According to DFT (PBEsol), Ag5Pd3Al (Imm2) (-2.4% biaxial strain in the (010) plane) has a density of states within about 0.2 eV of the Fermi energy of 0.285 states/eV per atom, an energy relative to the unstrained structure of 11.19 meV per atom and an avg. in-plane stress (+ = tension) of -4.565 GPa.
According to DFT (r2SCAN), chalcopyrite CuBSe<sub>2</sub> has a median photon energy hν for optical transitions of 5.027 eV.
Measurements on C18H10Cl2O2S2 (P-1) find a = 3.861, b = 8.825, c = 11.232 Å (single crystal, 130 K, single-crystal X-ray diffraction, on the paper's own axes). According to HSE06+D3, C<sub>18</sub>H<sub>10</sub>Cl<sub>2</sub>O<sub>2</sub>S<sub>2</sub> (P-1, triclinic) (uniaxially strained by -0.75% along [100]) has a length of lattice vector a of 3.912 Å, a unit-cell edge length b of 8.857 Å, a c of 11.27 Å, a crystal density of 1.684 g cm⁻³, a mean nearest-neighbour (NN) spacing of 1.264 Å and a smallest first-neighbour distance of oxygen of 1.224 Å.
According to hybrid DFT (HSE06), ordered GaSi<sub>0.5</sub>Ge<sub>0.5</sub>O<sub>3</sub> (P31m, trigonal) has a calculated lowest direct bandgap of 4.690 eV.